Simulation summary

DFT (PBE) predicts that a 2D form of lead monoselenide (same cell size and shape as SnSe) (remark: doubtful: a control may not isolate what it is meant to, or may not be quite as described) has a VBM depth below vacuum of 4.37 eV.
PBE0@PBE gives monoclinic ordered Sn0.1Si0.4Ge0.5 [Cm, #8] (uniaxial strain ε = +1.5% along [010]) a theoretical band-gap energy of 1.40 eV.
PBE+D3 gives pyrite-type SiAs2 [Pa-3] an average DOS within approximately ±0.4 eV of the Fermi level of 0.196 states/eV per atom.
RPBE gives trigonal strontium magnesium niobate [P-3m1, #164] (uniaxial strain ε = -0.5% along [11-20]) an electron effective mass of 0.70 m_0.
DFT (PBEsol) gives orthorhombic Pb2SbNbO6 [Amm2, #38] a theoretical direct band gap of 0.836 eV.
GFN1-xTB (tight binding) gives trigonal PtW3S2Se6 [P3m1, #156] ([1-100], [0001] shear strain component = +6.75%) an average DOS within approximately ±0.4 eV of the Fermi level of 0.213 states/eV per atom.
DFT (PBEsol) gives tetragonal hafnium germanate [P-421m, #113] ((001) plane strained biaxially by +2.4%) a frequency of the lowest Γ-point optical mode (negative values denote imaginary frequencies) of 104.6 1/cm, a one-third of the trace of the high-frequency dielectric tensor of 4.752, a polarization-averaged long-wavelength refractive index of 2.180 and a birefringence (ne − no) of 0.116.
DFT (PBEsol) predicts that t-zirconium(IV) oxide (uniaxial strain ε = -3% along [001]) has a frequency of the lowest Γ-point optical mode (negative values denote imaginary frequencies) of 141.7 1/cm.
PET-MAD-S 1.6 (machine-learned potential) predicts that InGaAlSb3 [Cm] has an E_f of -0.24 eV atom⁻¹.
PW91 predicts that a sheet of HfO2 has a VBM depth below vacuum of 7.95 eV.
DFT (r2SCAN) predicts that cubic Bi2Hg3 [Pn-3m, #224] has an average DOS within approximately ±0.2 eV of the Fermi level of 0.559 states/eV per atom.
DFT (PBE) gives tetragonal Cr2VO6 [P-421m, #113] (remark: doubtful: it includes the strain energy of another functional's geometry) an E_f of -2.15 eV atom⁻¹.
DFT (PBEsol) predicts that tetragonal CuIrV2Sc2 [P4/mmm, #123] has a theoretical band-gap energy of 0.00 eV.
SevenNet-l3i5+D3(BJ) (machine-learned potential) gives hexagonal GaBaBO3Cl2 [P63/m, #176] a Voigt–Reuss–Hill shear modulus of 19.00 GPa, a Young's modulus (Voigt–Reuss–Hill average) of 49.70 GPa, an elastic constant C11 of 142.7 GPa, an elastic constant C12 of 63.58 GPa, an elastic constant C13 of 20.83 GPa and an elastic constant C33 of 28.59 GPa.
GW (G₀W₀@PBE) gives monoclinic HfSSe [C2/m, #12] ([010], [001] shear strain component = +2.25%) a theoretical band-gap energy of 1.08 eV.
DFT (PBE) predicts that cubic Al2RuCo [Fm-3m, #225] has a Poisson's ratio (Voigt–Reuss–Hill average) of 0.255, an isotropic aggregate VP of 6.954 km/s, a transverse acoustic velocity vT in polycrystalline form of 3.990 km/s and a Debye temperature (elastic) of 566.4 K.
DFT (PBEsol) predicts that tetragonal ordered PbZr0.5Ti0.5O3 [P4/mmm, #123] (remark: doubtful) has an electron effective mass of 0.74 m_0.
DFT (PBE) predicts that trigonal ordered CuAl0.25Ga0.75O2 [P-3m1, #164] ((0001) plane strained biaxially by -2.4%) has a strain energy per atom of 12.25 meV per atom and an avg. in-plane stress (+ = tension) of -7.424 GPa.
DFT (r2SCAN) gives orthorhombic ordered Cd0.5Zn0.5S0.5Se0.5 [Pmm2, #25] a V/N of 23.9 Å3/atom.
rev-vdW-DF2 gives trigonal ordered W0.5Mo0.5Se0.75Te1.25 [P3m1, #156] a theoretical direct band gap of 0.253 eV.
DFT (r2SCAN) gives TaAl [P4/mmm] an average DOS within approximately ±0.2 eV of the Fermi level of 0.384 states/eV per atom and a mean carrier speed at the Fermi energy of 6.150 10⁵ m/s.
WC predicts that monoclinic Nb7HfN8 [P2/m, #10] has an E_f of -1.49 eV atom⁻¹.
DFT (PBEsol) gives K2Hg3Ge2S8 [C2] (+3% uniaxial strain along [100]) a V/N of 26.0 Å3/atom. When unstrained K2Hg3Ge2S8 (C2) is measured, the volume is 25.76 Å³/atom (293 K, diffraction).
hybrid DFT (HSE06) gives a 2D form of tungsten(IV) sulfide a CBM depth below vacuum of 3.79 eV.